WC run on titanium (space group Fm-3m), (001)-oriented surface, 8.2 Å thin film finished: work function = 4.06 eV [experimental value: Ti (P63/mmc): work function 4.33 eV (approximate)]
hybrid DFT (HSE06) run on europium(II) oxide, (110)-oriented film, thickness: approx. 9 Å (remark: doubtful: this k-mesh is coarse for a metal) finished: work function = 2.24 eV
hybrid DFT (HSE06) run on ilmenite-type lithium metatantalate (space group R-3) finished: calculated energy band gap = 5.94 eV [experimental value: LiTaO3 (R3c): band gap 4.8 eV]
HSE06@PBE run on Si3GeSn2 (space group Imm2), (100)-oriented surface, 8.2 Å film with H-terminated surfaces finished: calculated smallest valence-to-conduction band gap at the same k-point = 1.509 eV
DFT (LDA) run on AlGa4As5 (space group Cm), (11-20)-oriented surface, 4.0 Å thin film finished: IP = 5.41 eV
DFT (PBE) run on barium diselenide (space group C2/c), (010)-oriented surface, 12.0 Å thin film finished: IP = 3.78 eV
DFT (PBEsol) run on BaTiO3 (space group Pmm2), N substituting for O (site 2 of 3), under +0.8% of biaxial strain in the (100) plane, 1 in 24 finished: net μ_spin per cell = 1 μB, maximum site-projected spin moment = 0.510 μB
PBE+D3(BJ) run on MoSTe (space group R3m), sheet, 2 layers (remark: doubtful) finished: IP = 3.35 eV
DFT (PBEsol) run on C (space group R-3m), B substituting for C, under +0.5% of biaxial strain in the (111) plane, 1 in 32 finished: substitutional energy = 1.12 eV
PBE+D3(BJ) run on TiSSe (space group P-3m1), 2D sheet, 4-layer finished: mean nearest-neighbour distance = 2.468 Å, out-of-plane distance between the outermost atoms = 21.23 Å, average layer spacing d_avg = 6.005 Å
PET-MAD-S 1.6 (machine-learned potential) run on Pb8Se3STe4 (space group I4/mmm) finished: B0 = 39 GPa
DFT (r2SCAN) run on Sb4Se3Te3, P_{Te} defect (site 3 of 3) in a sheet, 1 of 6 replaced (remark: doubtful: the moment doesn't fit the electron count, so bands are partly filled on this k-mesh) finished: net μ_spin per cell = 0.555 μB, maximum site-projected spin moment = 0.050 μB
DFT (PBEsol) run on AlSc2N3 (space group C2/c) finished: calculated energy band gap = 0.42 eV
HSE06@PBE run on BP, (110) film, about 10 Å thick finished: calculated energy band gap = 1.29 eV
DFT (r2SCAN) run on 2H-TaS2 (space group P63/mmc), sheet, 1 layer finished: work function = 6.03 eV [experimental value: TaS2 (P63/mmc): work function 5.6 eV]
PW91 run on fluorite-type strontium difluoride finished: calculated energy band gap = 7.11 eV
DFT (PBE) run on GaBP2 (space group R3m), +1% in-plane biaxial strain, (0001)-oriented (pseudocubic {111}) finished: calculated maximum gap around the Fermi energy = 0.616 eV, calculated HOMO-LUMO gap = 0.616 eV
revPBE run on cadmium(II) oxide (space group Fm-3m), (110)-oriented surface, 6.7 Å thin film finished: work function = 4.76 eV
DFT (PBEsol) run on dicopper oxide (space group P4_2/nnm), ε_biaxial = -1.5%, strain plane (001) finished: unit-cell edge length a = 4.169 Å, lattice constant c = 4.316 Å
DFT (r2SCAN) run on HgZnCd4Te6 (space group Pm) finished: calculated energy band gap = 0.85 eV
DFT (r2SCAN) run on chalcopyrite AgInSe2 (space group I-42d), neutral Se-on-Ag antisite, 32-atom cell finished: net μ_spin per cell = 1 μB, maximum site-projected spin moment = 0.362 μB
DFT (PBE) run on Hf2Ta2NbC5 (space group Cm), neutral C vacancy (next to 3 Hf and 3 Nb), 30-atom cell (remark: doubtful: it relaxed to a cell whose proportions differ from the given one's by over 8%) finished: electronic density of states near the Fermi level (within about 0.4 eV) = 0.249 states/eV per atom
HSE06@PBE run on silicon(IV) selenide (space group Fdd2) finished: calculated energy band gap = 3.36 eV [experimental value: SiSe2 (phase not stated): band gap 2.4 eV]
DFT (PBE) run on Si4C2SnGe (space group Pm) finished: ρ_calc = 3.997 g/cc, mean nearest-neighbour distance = 2.059 Å, unit-cell edge length a = 5.141 Å, b-axis lattice constant = 3.635 Å, lattice constant c = 7.285 Å, ∠(a, c) of the conventional cell = 90.36 degrees
revPBE run on CaCd3 (space group Pm-3m), (111) surface, 7.9 Å film finished: electronic density of states near the Fermi level (within about 0.2 eV) = 0.611 states/eV per atom
HSE06@PBE run on Ga2TeSe (space group P6_3mc) finished: calculated energy band gap = 1.07 eV [experimental value: GaTe0.5Se0.5 (alloy, monoclinic, C2/m): band gap 1.8 eV (nanostructure, photoluminescence)]
MACE-MPA-0 (machine-learned potential) run on PbSiGeC (space group I2_12_12_1) finished: average volume per atom = 19.2 Å³ per atom
TPSS run on AlGa2InO6 (space group R3) finished: direction-averaged hole mass mh (harmonic mean) = 2.485 m₀
DFT (PBEsol) run on Mg2GeSiN4 (space group Pc), Ga_{Si} defect, 1 of 4 replaced finished: unit-cell edge length a = 5.107 Å, b-axis lattice constant = 5.439 Å, lattice constant c = 8.327 Å, mean dopant–neighbour distance over the 4 closest atoms = 1.920 Å, relative change in volume per atom = 1.897 %
PBEsol+D3(BJ) run on ZnCdS2 (space group R3m) finished: calculated energy band gap = 1.14 eV
DFT (r2SCAN) run on Zr7HfC2N6 (space group Pm) finished: average volume per atom = 12.3 Å³ per atom
DFT (PBEsol) run on BiZn (space group Pbca) finished: average volume per atom = 26.3 Å³ per atom [experimental value: BiZn (P63mc): volume 33.44 Å³/atom (diffraction)]